{"compound": "ZrTiSi2N4O2", "space_group": "P1", "system": "2 + 2 superlattice", "method": "DFT (PBE)", "volume [Å³/atom]": 15.0}
{"compound": "CsRbCu2S4", "space_group": "#38", "system": "superlattice with 3/3 periodicity", "method": "r2SCAN meta-GGA", "calculated band gap [eV]": 1.04}
{"compound": "La2PbSn5", "space_group": "Pmmm", "method": "DFT (PBE)", "remark": "doubtful: it includes the strain energy of another functional's geometry", "formation energy [eV/atom]": -0.54}
{"compound": "GeSi2", "space_group": "I41/amd", "method": "PET-OMat-S (machine-learned potential)", "bulk modulus [GPa]": 76}
{"compound": "AgNiPdSn", "space_group": "P3m1", "method": "DFT (PBEsol)", "formation energy [eV/atom]": 0.04}
{"compound": "HfSTe", "system": "sheet, two layers, parallel, S over Te", "method": "DFT-LDA", "work function [eV]": 5.51}
{"compound": "TiReS2Se2", "space_group": "P3m1", "method": "DFT-LDA", "net magnetic moment [μB/atom]": 0.00}
{"compound": "MoWAl2N4", "space_group": "#156", "system": "superlattice with 1/1 periodicity", "method": "SevenNet-l3i5 (machine-learned potential)", "formation energy [eV/atom]": -0.61}
{"compound": "Li3PSe2S2", "space_group": "Fmm2", "system": "1 + 1 superlattice", "method": "PET-OMAD-S (machine-learned potential)", "formation energy [eV/atom]": -0.84}
{"compound": "Bi2SeTe2", "system": "sheet, two layers, turned 180°, Te over Se", "method": "revPBE+D3(BJ)", "calculated smallest direct gap [eV]": 0.816}
{"compound": "Sc2AlGaN4", "space_group": "P4/mmm", "system": "1 + 1 superlattice", "method": "mBJ", "hole mass (harmonic mean over directions) [m_e]": 0.381}
{"compound": "Sc2AlN3", "space_group": "I4/mmm", "method": "SevenNet-0 (machine-learned potential)", "volume [Å³/atom]": 10.6}
{"compound": "K2PtC2", "space_group": "#164", "method": "r2SCAN meta-GGA", "volume [Å³/atom]": 23.8}
{"compound": "Ba2AgAuBi2", "space_group": "#187", "system": "superlattice with 1/1 periodicity", "method": "DFT (PBE)", "volume [Å³/atom]": 34.1}
{"compound": "BiSbSeTe2", "system": "freestanding sheet", "method": "PBE+D3", "remark": "doubtful: it includes the strain energy of another functional's geometry", "formation energy [eV/atom]": -0.15}
{"compound": "InGaO2", "system": "sheet, two layers, turned 180°, O over In", "method": "optB88-vdW", "remark": "doubtful", "density of states within about 0.2 eV of the Fermi level [states/eV per atom]": 0.159}
{"compound": "InGaSe2", "system": "freestanding sheet, 180°-twisted bilayer, Se-on-Se stacking", "method": "r2SCAN+D3(BJ)", "remark": "doubtful", "ionization energy [eV]": 5.74}
{"compound": "MoSeTe", "system": "freestanding sheet, bilayer, parallel stacking, Se above a hollow site", "method": "PBE+D3(BJ)", "calculated smallest direct gap [eV]": 0.763}
{"compound": "cadmium thiogallate (CdGa2S4)", "method": "DFT (PBE)", "hole mass (harmonic mean over directions) [m_e]": 0.521, "measured": "hole mass = 0.59 m_e (single crystal, 10 K, analysis of measured exciton spectra)"}
{"compound": "AgInTe2", "space_group": "I-42d", "method": "r2SCAN meta-GGA", "hole mass (harmonic mean over directions) [m_e]": 0.148}
{"compound": "Cs2Na2TeS", "space_group": "#11", "system": "superlattice with 2/2 periodicity", "method": "DFT (PBE)", "bulk modulus [GPa]": 16}
{"compound": "AlGaB4N6", "space_group": "#6", "system": "superlattice with 1/1 periodicity", "method": "DFT (PBEsol)", "volume [Å³/atom]": 7.5}
{"compound": "WSTe", "system": "sheet, two layers, parallel, S over W", "method": "HSE06 hybrid DFT", "calculated band gap [eV]": 0.58}
{"compound": "CoTa2", "space_group": "#225", "method": "DFT (PBEsol)", "net magnetic moment [μB/atom]": 0.26}